[AM05] rutile GeO2 (P42/mnm), uniaxially strained by -2% along [001]: mean atomic volume = 9.4 Å³ per atom [measured: unstrained GeO2 (P42/mnm): volume = 9.21 Å³/atom (diffraction)]
[MACE-MPA-0 (machine-learned potential)] CdCuO2 (I-42d): mean atomic volume = 14.2 Å³ per atom
[DSH] Na2HOCl (P21/m): calculated band gap = 8.31 eV
[PET-MAD-S 1.6+D3(BJ) (machine-learned potential)] SO2 (P212121), applied [001]–[010] shear of +1.5%: E_strain = 0.135 meV/atom, shear component of the stress tensor = 0.150 GPa